Computed values

Ag2MnHfS4 [Pm] | the learned potential PET-OMATPES, at its own relaxed structure and not DFT's | volume V after geometry optimisation with a machine-learned force field 20.66 Å^3/atom | formation energy from a machine learning potential at its own optimized geometries -0.988 eV atom⁻¹ | ΔE_MLIP vs. competing phases (all phases MLIP-relaxed) 7 meV per atom
Y2ZnSi3 [P-6m2] | the learned potential PET-MAD, at its own relaxed structure and not DFT's | volume V after geometry optimisation with a machine-learned force field 19.21 Å^3/atom | formation energy from a machine learning potential at its own optimized geometries -0.677 eV atom⁻¹ | ΔE_MLIP vs. competing phases (all phases MLIP-relaxed) 23 meV per atom
LiHgI [Cmcm] | the learned potential PET-MAD, at its own relaxed structure and not DFT's | volume V after geometry optimisation with a machine-learned force field 28.24 Å^3/atom | formation energy from a machine learning potential at its own optimized geometries -0.890 eV atom⁻¹ | ΔE_MLIP vs. competing phases (all phases MLIP-relaxed) 41 meV per atom
Hf3HgN [Pm-3m] | the learned potential PET-MAD, at its own relaxed structure and not DFT's | volume V after geometry optimisation with a machine-learned force field 17.52 Å^3/atom | formation energy from a machine learning potential at its own optimized geometries -0.792 eV atom⁻¹ | ΔE_MLIP vs. competing phases (all phases MLIP-relaxed) 97 meV per atom
ReBeB4 [R3m] | the learned potential PET-MAD, at its own relaxed structure and not DFT's | volume V after geometry optimisation with a machine-learned force field 8.75 Å^3/atom | formation energy from a machine learning potential at its own optimized geometries 0.059 eV atom⁻¹ | ΔE_MLIP vs. competing phases (all phases MLIP-relaxed) 340 meV per atom
Mo2N [Pa-3] | the learned potential PET-MAD, at its own relaxed structure and not DFT's | volume V after geometry optimisation with a machine-learned force field 11.96 Å^3/atom | formation energy from a machine learning potential at its own optimized geometries -0.037 eV atom⁻¹ | ΔE_MLIP vs. competing phases (all phases MLIP-relaxed) 361 meV per atom; vs observed: Mo2N (I41/amd): volume 11.76 Å³/atom (diffraction); Mo2N (phase not stated): formation enthalpy -19.5 kcal/mol (298 K)
La2YGe2Cl3 [C2/m] | the learned potential PET-MAD, at its own relaxed structure and not DFT's | volume V after geometry optimisation with a machine-learned force field 26.75 Å^3/atom | formation energy from a machine learning potential at its own optimized geometries -1.846 eV atom⁻¹ | ΔE_MLIP vs. competing phases (all phases MLIP-relaxed) 54 meV per atom
SrAuSb [P-6m2] | the learned potential PET-MAD, at its own relaxed structure and not DFT's | volume V after geometry optimisation with a machine-learned force field 28.58 Å^3/atom | formation energy from a machine learning potential at its own optimized geometries -0.978 eV atom⁻¹ | ΔE_MLIP vs. competing phases (all phases MLIP-relaxed) 38 meV per atom; vs observed: SrAuSb (P63/mmc): volume 27.40 Å³/atom (diffraction)
K2Mo3Te3 [P-6m2] | the learned potential PET-MAD, at its own relaxed structure and not DFT's | volume V after geometry optimisation with a machine-learned force field 28.56 Å^3/atom | formation energy from a machine learning potential at its own optimized geometries -0.624 eV atom⁻¹ | ΔE_MLIP vs. competing phases (all phases MLIP-relaxed) 79 meV per atom
MgPtGa [F-43m] | the learned potential PET-MAD, at its own relaxed structure and not DFT's | volume V after geometry optimisation with a machine-learned force field 18.66 Å^3/atom | formation energy from a machine learning potential at its own optimized geometries -0.689 eV atom⁻¹ | ΔE_MLIP vs. competing phases (all phases MLIP-relaxed) 100 meV per atom
Zr3AuN [Pm-3m] | the learned potential PET-MAD, at its own relaxed structure and not DFT's | volume V after geometry optimisation with a machine-learned force field 17.37 Å^3/atom | formation energy from a machine learning potential at its own optimized geometries -1.081 eV atom⁻¹ | ΔE_MLIP vs. competing phases (all phases MLIP-relaxed) 77 meV per atom
Na2BaPdBi4 [P4/nmm] | the learned potential PET-MAD, at its own relaxed structure and not DFT's | volume V after geometry optimisation with a machine-learned force field 30.11 Å^3/atom | formation energy from a machine learning potential at its own optimized geometries -0.541 eV atom⁻¹ | ΔE_MLIP vs. competing phases (all phases MLIP-relaxed) 47 meV per atom